Computed values

According to PET-OMAD-S (machine-learned potential), Sn$_{3}$STe$_{2}$ (P$\bar{3}$m1) (remark: without LO-TO splitting) has a highest Γ-point phonon frequency of 172 1/cm.

According to PET-OMAD-S (machine-learned potential), NaLi3F4 (Pm-3m) has a V/N of 9.5 Å3/atom.

According to revPBE, CsCl-type YZn has a V/N of 23.5 Å3/atom. Experiment gives it a volume of 22.90 Å³/atom (diffraction).

According to PET-OMat-S (machine-learned potential), RuNiGe$_{2}$ (P4/mmm) has an incompressibility of 164 GPa.

According to DFT-PBEsol, Ta (Im-3m) (at 4 GPa) has an elastic constant C$_{44}$ of 78.84 GPa, a Voigt-Reuss-Hill Poisson ratio ν$_{VRH}$ of 0.354, a longitudinal wave velocity of the polycrystalline aggregate of 4.300 km/s, a speed of sound (shear waves, polycrystal) of 2.044 km/s and a Debye temperature derived from elastic moduli of 264.4 K. In the lab, Ta (Im-3m) at ambient pressure shows a C44 of 82 GPa (single crystal, 300 K), a longitudinal speed of sound of 4159 m/s (293 K), a transverse speed of sound of 2.039 km/s (300 K, Hill average of single-crystal elastic constants) and a Debye temperature of 247 K. In the lab, Ta (body-centered cubic, Im-3m) at ambient pressure shows a Poisson's ratio of 0.35.

At the DFT-PBEsol level, B2 TiRu shows a V/N of 14.1 Å3/atom. In the lab, TiRu (Pm-3m) shows a volume of 14.42 Å³/atom (diffraction).

At the DFT-PBEsol level, NaZnSb (P4/nmm) (at 2 GPa) shows a V/N of 22.6 Å3/atom. As measured, NaZnSb (P4/nmm) at ambient pressure has a volume of 24.61 Å³/atom (diffraction).

At the DFT-PBEsol level, full-Heusler ZrNi$_{2}$Sn shows an incompressibility of 165 GPa.

At the DFT (LDA) level, Ag$_{3}$Sb (Pmm2) shows a DOS near E$_{F}$ (about ±0.2 eV) of 0.268 states/eV per atom and a Fermi velocity averaged over the Fermi surface of 9.437 10⁵ m/s.

According to DFT-PBEsol, hcp Tc (P6$_{3}$/mmc) has a phonon contribution to the basal-plane electrical resistivity at room temperature of 15.48 μΩ·cm, a phonon-limited resistivity along the c axis at room temperature of 11.12 μΩ·cm, a λ$_{ep}$ of 0.886 and an electron MFP at room temperature of 4.192 nm. When it is measured, the resistivity is 23 μΩ cm, the resistivity is 18.5 μΩ cm (hcp, 298 K) and the electron–phonon coupling constant is 0.65.

At the revTPSS level, YBi$_{2}$O$_{4}$I (P4/mmm) (remark: doubtful: it includes the strain energy of another functional's geometry) shows an enthalpy of formation of -2.00 eV per atom.

At the DFT-PBEsol level, AlB2-type MgB2 (P6/mmm) (at 20 GPa) shows a (V − V$_{0}$)/V$_{0}$ of -10.54 %.